First-principles data

1. Co2AgCu2 (space group C2/m): WC calculated bandgap energy 0.00 eV
2. rhenium ditelluride (space group P-3m1, trigonal): LDA total density of states (TDOS) at EF 0.831 states/eV per atom, mean Fermi velocity ⟨vF⟩ 2.974 10⁵ m/s, DOS spin polarization near EF 33.92 %, largest atomic spin magnetic moment 0.784 μB, ΔE (vs. R3m phase) 122.0 meV atom⁻¹
3. germanium nitride (space group P31c, trigonal), +2% strain along the [0001] axis, no transverse cell relaxation: HSE06@PBE calculated bandgap energy 3.24 eV
4. VW (space group Pm-3m, cubic): PBE formation energy per atom -0.08 eV/atom
5. tantalum (space group Fm-3m, cubic): PBE atomic volume 18.8 Å³/atom [experiment: Ta (P-421m): volume 18.44 Å³/atom (295 K, diffraction)]
6. Hf2SnGeO8 (space group Immm, orthorhombic), (100) in-plane biaxial strain of +0.5%: PBEsol E(ε) − E(0) 0.660 meV atom⁻¹, average in-plane stress (tensile positive) 1.767 GPa
7. ε-iron monosilicide, (111) in-plane biaxial strain of -1%: PET-MAD-S 1.6 (machine-learned potential) (remark: without LO-TO splitting) highest phonon wavenumber at q = 0 (without LO–TO splitting) 481 cm^-1 [experiment: unstrained FeSi (cubic B20, P213): highest zone-centre phonon 454 cm⁻¹ (single crystal, 4 K, far-infrared reflectivity)]
8. silver hexafluorosilicate (space group Fm-3m, cubic): PBEsol atomic volume 12.3 Å³/atom
9. L11 PtPd (space group R-3m), -3% biaxial strain in the (0001) plane: MS2 atomic volume 14.3 Å³/atom
10. Sn2FeNbO6 (space group P4/mmm): r2SCAN calculated bandgap energy 0.00 eV
11. SnZn2O3 (space group P3m1, trigonal): r2SCAN calculated bandgap energy 0.22 eV
12. Hg4SSeTe2 (space group P3m1, trigonal), +2.4% strain along the [0001] axis, no transverse cell relaxation: r2SCAN E(ε) − E(0) 4.221 meV atom⁻¹, uniaxial stress (+ tensile, − compressive) 1.790 GPa
13. NbSnS4, sheet: LDA WF 6.04 eV
14. lithium tungstate (space group Fd-3m, cubic): PBEsol atomic volume 10.7 Å³/atom [experiment: Li2WO4 (C2/c): volume 10.36 Å³/atom (diffraction)]
15. Sn3Se4S2, 2D form, εyy = +2%, other strain components zero, y in-plane and ⊥ shortest lattice vector: HSE06@PBE calculated bandgap energy 1.69 eV
16. ordered W0.25Mo0.75Te2 (space group Pmm2, orthorhombic), applied [010]–[001] shear of +4.5%: rev-vdW-DF2 calculated direct gap Eg,dir 0.826 eV
17. SrPt2As2 (space group P4/nmm, tetragonal): SCAN DOS within ~0.2 eV of EF 0.588 states/eV per atom
18. Sc3AlN (space group Pm-3m, cubic), at the lattice parameters of Sc3InN: MACE-MPA-0 (machine-learned potential) incompressibility 87 GPa
19. Ge2As2Te5 (space group P-3m1), -1.2% biaxial strain in the (0001) plane: rVV10 atomic volume 28.7 Å³/atom
20. Pb2NbTiO6 (space group P4/mmm, tetragonal): SevenNet-0 (machine-learned potential) (remark: without LO-TO splitting) highest phonon wavenumber at q = 0 (without LO–TO splitting) 463 cm^-1
21. AuCu3-type ThSn3 (space group Pm-3m, cubic), (001) in-plane biaxial strain of -1%: r2SCAN min. optical phonon freq. at Γ (imag. as negative) 70.02 cm^-1
22. ordered Sn0.2Si0.8C (space group R3m, rhombohedral): optB88-vdW hole effective mass (harmonic mean over directions) 0.615 m_e
23. Ge3S2Te (space group P-3m1, trigonal): LDA incompressibility 69 GPa
24. MgZn4S4Se (space group R3m), +3% uniaxial strain along [0001]: PBEsol atomic volume 21.1 Å³/atom